First-principles data

According to DD-RSH-CAM, rhombohedral ordered AlSe0.5S0.5 in R3m, No. 160 has a calculated min. direct gap of 3.550 eV. According to hybrid DFT (HSE06), orthorhombic ordered Mg0.25Zn0.75S in Pmm2, No. 25 has a calculated min. direct gap of 3.586 eV. Measurements on Mg0.25Zn0.75S (alloy, P63mc) find a band gap of 3.95 eV (film, 300 K, optical transmission). At the M06 level, monoclinic MgSr5S6 in C2/m, No. 12 shows a calculated min. direct gap of 4.866 eV. According to DSH+SOC, monoclinic ZnMgRb2STe2 in Cm, No. 8 has a calculated min. direct gap of 3.619 eV. According to hybrid DFT (HSE06), tetragonal PbMgC4N4S4 in I-4, No. 82 has a calculated min. direct gap of 3.101 eV. According to HSE12, tetragonal Ac2SeSBr2 in P-4m2, No. 115 has a calculated min. direct gap of 4.439 eV. At the hybrid DFT (HSE06) level, rhombohedral BiLi2NaBr6 in R3, No. 146 shows a calculated min. direct gap of 4.434 eV. According to B3PW91, GaAlSb2 in R3m has a calculated min. direct gap of 1.234 eV. According to hybrid DFT (HSE06), rhombohedral Sn3Si4 in R-3m, No. 166 (remark: doubtful) has a calculated min. direct gap of 0.210 eV. According to QSGW, YGaO2Se in P4mm has a calculated min. direct gap of 3.479 eV. According to DFT (r2SCAN), tetragonal In4P2AsSb in I-4, No. 82 has a calculated min. direct gap of 0.401 eV. According to hybrid DFT (HSE06), monoclinic Pb4CaSe3S2 in Cm, No. 8 has a calculated min. direct gap of 1.520 eV. According to hybrid DFT (HSE06), MgHgZn3Te5 in R3m has a calculated min. direct gap of 1.307 eV. According to r2SCANh, rhombohedral SnCdNa2Cl6 in R3, No. 146 has a calculated min. direct gap of 4.065 eV. According to HSE06+D3, Mg2BrI3 in Pm (+1.5% uniaxial strain along [010]) has a calculated min. direct gap of 4.519 eV, a strain energy per atom of 0.965 meV/atom and a tension-positive uniaxial stress of 0.613 GPa. According to DFT (PBEsol), gallium(III) antimonide (under 1.5 GPa pressure) has a calculated min. direct gap of 0.207 eV. Experiment gives GaSb (sphalerite, F-43m) at ambient pressure a band gap of 0.72 eV. According to r2SCAN+D4, monoclinic Al3InSb2As2 in Cm, No. 8 (+1.6% equibiaxial strain in (010)) has a calculated min. direct gap of 0.226 eV. According to hybrid DFT (HSE06), monoclinic Na2H2ClF3 in Pm, No. 6 (+4.5% equibiaxial strain in (001)) has a calculated min. direct gap of 6.269 eV, a strain energy per atom of 6.386 meV/atom and an average of the two in-plane principal stresses (tension taken as positive) of 1.401 GPa. According to DD-RSH-CAM, 2H beta-gallium(II) selenide (-1% equibiaxial strain in (10-10)) has a calculated min. direct gap of 2.330 eV. In experiments on unstrained GaSe (P63/mmc), the smallest direct gap is 1.97 eV (powder, diffuse reflectance). At the hybrid DFT (HSE06) level, tetragonal Cu2LuLaO2Te2 in P4mm, No. 99 (using the LaLuCu2O2Se2 cell parameters) shows a calculated min. direct gap of 2.100 eV. At the DFT (LDA) level, chalcopyrite zinc tin nitride (+2% strain applied along the [001] axis) (remark: doubtful: the gap is so narrow that the bands may be crossed or inverted) shows a calculated min. direct gap of 0.020 eV. At the hybrid DFT (HSE06) level, tetragonal BiMgK in P4/nmm, No. 129 (under 4 GPa pressure) shows a calculated min. direct gap of 1.461 eV. In experiments on BiMgK (P4/nmm) at ambient pressure, the band gap is 0.02 eV (single crystal, 5.2 K, scanning tunnelling spectroscopy). According to hybrid DFT (HSE06), tetragonal Hg4MgSe4Te in I-4m2, No. 119 has a calculated min. direct gap of 0.248 eV. At the B3PW91 level, monoclinic Ag2KCsO4 in C2, No. 5 (-1% equibiaxial strain in (001)) shows a calculated min. direct gap of 3.380 eV. According to hybrid DFT (HSE06), rhombohedral Al4InAsSb4 in R3m, No. 160 (+1.5% strain applied along the [11-20] axis) has a calculated min. direct gap of 0.461 eV. At the DD-r2SCANH+SOC level, rhombohedral Al3InPSb3 in R3m, No. 160 (-3% strain applied along the [11-20] axis) shows a calculated min. direct gap of 0.879 eV. According to r2SCANh, C40 chromium disilicide has a calculated min. direct gap of 1.434 eV. Measurements on it find a smallest direct gap of 0.67 eV (optical absorption). At the DSH level, monoclinic ZrBaAsPO8 in Cm, No. 8 (-0.8% equibiaxial strain in (001)) shows a calculated min. direct gap of 8.297 eV. According to optB88-vdW, orthorhombic yttrium(III) oxide in Pbcn, No. 60 (under 20 GPa pressure) has a calculated min. direct gap of 4.495 eV. In the lab, Y2O3 (Ia-3) at ambient pressure shows a band gap of 5.5 eV. According to hybrid DFT (HSE06), cubic InIrFeTi in F-43m, No. 216 has a calculated min. direct gap of 1.102 eV, an isotropic shear modulus μ (Hill approximation) of 118.7 GPa, an E_VRH of 299.4 GPa, a c11 of 333.9 GPa, a c12 of 146.7 GPa and a c44 of 139.0 GPa. At the LDA (VWN) level, tetragonal Ge2Si in I-4m2, No. 119 shows a calculated min. direct gap of 0.427 eV. At the GW (G0W0 from r2SCAN) level, tetragonal selenium(IV) oxide in P4_2/mbc, No. 135 (strained +2.25% in shear between [110] and [001]) shows a calculated min. direct gap of 5.822 eV.